Q: What does TPSS give for K2O8IBr in I-4m2?
A: The mean electron mass is 0.77 electron masses.

Task: estimate the WC result for Cd3GeTe4 in Pm-3m.
Answer: density of states within about 0.2 eV of the Fermi level 0.388 states/eV per atom

Q: What does SevenNet-0 (machine-learned potential) give for the barium tantalum sulfide BaTa4S6 in #123?
A: The shear modulus (Hill average) is 39.58 GPa, the Young's modulus (Hill average) is 104.7 GPa, the elastic constant C11 is 215.1 GPa, the elastic constant C12 is 53.67 GPa, the elastic constant C13 is 65.52 GPa and the elastic constant C33 is 116.9 GPa.

Task: estimate the optB88-vdW result for intermetallic Ni2GaSnAl in #8.
Answer: density of states within about 0.4 eV of the Fermi level 0.265 states/eV per atom

Q: What does DFT (LDA) give for L12 Fe3Pt in Pm-3m (-0.5% biaxial strain in the (111) plane)?
A: The net moment is 2.03 μB per atom.
As measured, unstrained Fe3Pt (Cu3Au (L1_2) type, ordered, Pm-3m) has a saturation moment per atom of 2.2 μB (extrapolated to 0 K, magnetization).

Task: estimate the HSE06+D3(BJ) result for BaVI4 in P2/m.
Answer: net moment 0.50 μB per atom

Task: estimate the PBEsol+D3 result for CH6N4O4 in P21/c (at 2 GPa).
Answer: volume 7.5 Å³ per atom
Measurements on CH6N4O4 (P21/c) at ambient pressure find a volume of 9.09 Å³/atom (296 K, diffraction).

Q: What does DFT-r2SCAN give for Y3ScGa4O12 in Pm?
A: The mean electron mass is 0.52 electron masses.

Task: estimate the DFT-PBEsol result for Mg2Zn2S3Te in R3m (on the lattice of Mg2Cd2S3Te).
Answer: bulk modulus 32 GPa

Task: estimate the DFT-PBEsol result for the yttrium iridium selenide Y6IrSe12 in #148.
Answer: volume 25.2 Å³ per atom

Task: estimate the r2SCAN-L result for the titanium ruthenium tin germanide Ti4Ru8SnGe3 in #221.
Answer: volume 14.4 Å³ per atom

Q: What does DFT-PBE give for Lu3Fe4Ge4 in Immm?
A: The energy of formation is -0.49 eV per atom.

Q: What does DFT-r2SCAN give for Ta3Mo5 in Imm2 (at 4 GPa)?
A: The longest distance from Ta to its first shell of neighbours is 3.219 Å and the change in volume is -1.548 %.

Q: What does DFT-r2SCAN give for intermetallic BaMg2LaFe in #123 (+2% biaxial strain in the (001) plane)?
A: The density of states within about 0.2 eV of the Fermi level is 0.852 states/eV per atom, the energy relative to the unstrained cell is 4.080 meV/atom and the mean in-plane stress, positive in tension is 1.186 GPa.

Q: What does DFT-PBEsol give for ordered Hf0.2Zr0.8N in #139 (remark: without LO-TO splitting)?
A: The top optical phonon is 525 cm⁻¹.

Task: estimate the DFT-PBEsol result for KV2S2O in #123 (-0.8% biaxial strain in the (001) plane).
Answer: calculated band gap 0.00 eV

Task: estimate the DFT-HSE06 result for intermetallic Mn2FePtNi8 in #8.
Answer: net moment 1.43 μB per atom

Task: estimate the DFT-PBEsol result for the barium scandium palladium antimonide BaScPd2Sb2 in #164.
Answer: volume 23.8 Å³ per atom

Task: estimate the PET-MAD-S 1.6 (machine-learned potential) result for the potassium yttrium indium chloride KYIn2Cl6 in #146 (R3 order with 40% unlike pairs) (remark: doubtful: a label or description may not fit the structure that was computed).
Answer: energy relative to the R3 order with 100% unlike pairs 1.088 meV/atom

Task: estimate the EAM (force field) result for Pd4Mg3Al in Im-3m.
Answer: volume 17.4 Å³ per atom

Task: estimate the DFT-PBEsol result for intermetallic NiAgCuAl in #47.
Answer: density of states within about 0.2 eV of the Fermi level 0.431 states/eV per atom and mean Fermi velocity 5.857 10⁵ m/s

Task: estimate the PET-OMat-S (machine-learned potential) result for Ge3SnSe2Te2 in #99.
Answer: lowest optical phonon at the zone centre (negative if imaginary) -83.41 cm⁻¹

Q: What does rVV10 give for C3H5Sb3O8 in #36?
A: The calculated band gap is 0.00 eV.

Q: What does r2SCAN+D3(BJ) give for C4H10O in #1 (at 6 GPa)?
A: The volume is 5.8 Å³ per atom.
Experimentally, C4H10O (P1) at ambient pressure has a volume of 7.99 Å³/atom (110 K, diffraction).

Q: What does DFT (LDA) give for Na2Fe2OSe2 in #139 (spins 90° spiral)?
A: The net moment is 0.00 μB per atom.

Q: What does DFT-r2SCAN give for Ba3Bi2O7 in I4/mmm (+1% biaxial strain in the (001) plane)?
A: The strain normal to the (001) plane is -0.646 %.

Q: What does AK13 give for AsOF in #4 (-1% biaxial strain in the (010) plane)?
A: The hole mass (harmonic mean over directions) is 2.025 m_e.

Task: estimate the DFT-r2SCAN result for the sodium iridium sulfide NaIrS2 in #164.
Answer: bulk modulus 81 GPa

Q: What does DFT-r2SCAN give for ZrTiNi2Au2Al2 in P3m1?
A: The density of states within about 0.2 eV of the Fermi level is 0.483 states/eV per atom.

Task: estimate the DFT-HSE06 result for PbAg2GeO4 in #23.
Answer: calculated band gap 1.86 eV

Task: estimate the MACE-MPA-0 (machine-learned potential) result for inverse perovskite La3InO.
Answer: lowest optical phonon at the zone centre (negative if imaginary) 64.56 cm⁻¹

Task: estimate the DFT (LDA) result for ordered SnS1.5Se0.5 in #2 (-3.6% biaxial strain in the (001) plane) (remark: doubtful: the gap is so narrow that the bands may be inverted).
Answer: mean electron mass 0.33 electron masses